Formula  Symmetry  Functional  Bulk modulus K [GPa]  measured
magnesite (MgCO3)  R-3c  DFT (PBE)  103  bulk modulus = 111 GPa (magnesite, single crystal, K0' = 4, high-pressure X-ray diffraction)
Na2Mg(CO3)2  R-3  vdW-DF-cx, Reuss's bound, as under hydrostatic pressure  65  bulk modulus = 71.1 GPa (single crystal, synchrotron single-crystal XRD in a diamond-anvil cell to 13.7 GPa)
chalcopyrite CuGaSe2  I-42d  r2SCAN, Reuss's bound at 300 K  67  bulk modulus = 71 GPa (chalcopyrite)
rock-salt cesium hydride  Fm-3m, No. 225  rev-vdW-DF2  10  bulk modulus = 8 GPa (powder, high-pressure X-ray diffraction)
MgAgAs-type ErPdSb  -  MS2  104  -
La3S4  I-43d  MS2  82  bulk modulus = 74 GPa
rock-salt rubidium chloride  -  r2SCAN+D4  17  bulk modulus = 15.6 GPa (rocksalt, 293 K)
tetragonal TlInSe2  I4/mcm  rev-vdW-DF2  28  -